First-principles data

MAX-phase Nb<sub>2</sub>CGa was studied in DFT (PBE), where its density of states within about 0.2 eV of the Fermi energy equals 0.433 states/eV per atom.
AlTi [No. 164] was studied in DFT (PBEsol), where its density of states within about 0.2 eV of the Fermi energy equals 0.756 states/eV per atom, its mean Fermi velocity ⟨v<sub>F</sub>⟩ equals 3.699 10⁵ m/s, its direction-averaged Drude plasma frequency equals 4.372 eV, its in-plane Drude plasma frequency equals 5.035 eV, its c-axis Drude plasma frequency equals 2.576 eV and its (ρλ)_avg over directions equals 11.02 10⁻¹⁶ Ω m².
Within AM05, VZrC<sub>2</sub> [No. 166] is found to have a density of states within about 0.2 eV of the Fermi energy of 0.435 states/eV per atom, a mean Fermi velocity ⟨v<sub>F</sub>⟩ of 4.060 10⁵ m/s, a direction-averaged Drude plasma frequency of 4.482 eV, an in-plane Drude plasma frequency of 4.149 eV, a c-axis Drude plasma frequency of 5.082 eV and a (ρλ)_avg over directions of 11.41 10⁻¹⁶ Ω m².
Within r2SCAN meta-GGA, TaSi<sub>2</sub>C<sub>3</sub> [No. 156] is found to have a density of states within about 0.2 eV of the Fermi energy of 0.341 states/eV per atom, a direction-averaged Drude plasma frequency of 2.678 eV, an in-plane Drude plasma frequency of 2.603 eV, a c-axis Drude plasma frequency of 2.822 eV, a (ρλ)_avg over directions of 21.43 10⁻¹⁶ Ω m² and a product of resistivity and electron mean free path in the ab plane of 25.36 10⁻¹⁶ Ω m².
Within r2SCAN meta-GGA, 3R-CaSi2 [R-3m] is found to have a density of states within about 0.2 eV of the Fermi energy of 0.189 states/eV per atom, a mean Fermi velocity ⟨v<sub>F</sub>⟩ of 4.025 10⁵ m/s, a direction-averaged Drude plasma frequency of 2.074 eV, an in-plane Drude plasma frequency of 1.827 eV, a c-axis Drude plasma frequency of 2.495 eV and a (ρλ)_avg over directions of 49.34 10⁻¹⁶ Ω m².
When CoSi2 (Fm-3m) is measured, the plasma energy is 5.8 eV (optical). Within DFT (PBEsol), fluorite-type CoSi<sub>2</sub> is found to have a density of states within about 0.2 eV of the Fermi energy of 0.339 states/eV per atom, a mean Fermi velocity ⟨v<sub>F</sub>⟩ of 7.552 10⁵ m/s, a direction-averaged Drude plasma frequency of 6.479 eV and a (ρλ)_avg over directions of 9.187 10⁻¹⁶ Ω m².
rock-salt LaTe was studied in LDA (VWN), where its density of states within about 0.2 eV of the Fermi energy equals 0.700 states/eV per atom and its mean Fermi velocity ⟨v<sub>F</sub>⟩ equals 6.315 10⁵ m/s.
Hf<sub>2</sub>ZrC<sub>3</sub> [No. 71] was studied in DFT (PBE), where its density of states within about 0.2 eV of the Fermi energy equals 0.143 states/eV per atom.
Within DFT (PBEsol), Mo<sub>3</sub>Ta [No. 65] is found to have a density of states within about 0.2 eV of the Fermi energy of 0.467 states/eV per atom, a mean Fermi velocity ⟨v<sub>F</sub>⟩ of 7.157 10⁵ m/s, a direction-averaged Drude plasma frequency of 7.204 eV and a (ρλ)_avg over directions of 8.382 10⁻¹⁶ Ω m².
Measurements on ZrN (Fm-3m) find a plasma energy of 8.07 eV (film, 295 K, Drude-Lorentz fit to published optical spectra). Within vdW-DF-cx, rock-salt ZrN [No. 225] (+0.5% uniaxial strain along [110]) is found to have a density of states within about 0.2 eV of the Fermi energy of 0.328 states/eV per atom, a mean Fermi velocity ⟨v<sub>F</sub>⟩ of 10.29 10⁵ m/s, a direction-averaged Drude plasma frequency of 8.874 eV and a (ρλ)_avg over directions of 6.598 10⁻¹⁶ Ω m².
WNbTaC<sub>3</sub> [No. 107] was studied in r2SCAN meta-GGA, where its density of states within about 0.2 eV of the Fermi energy equals 0.355 states/eV per atom.
Within LAK, BaB<sub>2</sub>H<sub>2</sub> [No. 164] is found to have a density of states within about 0.2 eV of the Fermi energy of 0.025 states/eV per atom.
B2 RuAl [Pm-3m] (+1.6% biaxial strain in the (001) plane) was studied in DFT (PBEsol), where its density of states within about 0.2 eV of the Fermi energy equals 0.801 states/eV per atom, its mean Fermi velocity ⟨v<sub>F</sub>⟩ equals 5.502 10⁵ m/s, its direction-averaged Drude plasma frequency equals 7.782 eV, its in-plane Drude plasma frequency equals 7.766 eV, its c-axis Drude plasma frequency equals 7.814 eV and its (ρλ)_avg over directions equals 5.585 10⁻¹⁶ Ω m².
HfCu2In [Fm-3m] was studied in r2SCAN meta-GGA, where its density of states within about 0.2 eV of the Fermi energy equals 0.295 states/eV per atom and its mean Fermi velocity ⟨v<sub>F</sub>⟩ equals 7.888 10⁵ m/s.
SnAuPdSb [No. 156] was studied in r2SCAN meta-GGA, where its density of states within about 0.2 eV of the Fermi energy equals 0.378 states/eV per atom and its mean Fermi velocity ⟨v<sub>F</sub>⟩ equals 8.980 10⁵ m/s.
Al<sub>2</sub>Cu [No. 164] was studied in DFT (PBEsol), where its density of states within about 0.2 eV of the Fermi energy equals 0.269 states/eV per atom, its direction-averaged Drude plasma frequency equals 7.559 eV, its in-plane Drude plasma frequency equals 8.291 eV, its c-axis Drude plasma frequency equals 5.825 eV, its (ρλ)_avg over directions equals 9.999 10⁻¹⁶ Ω m² and its product of resistivity and electron mean free path in the ab plane equals 8.798 10⁻¹⁶ Ω m².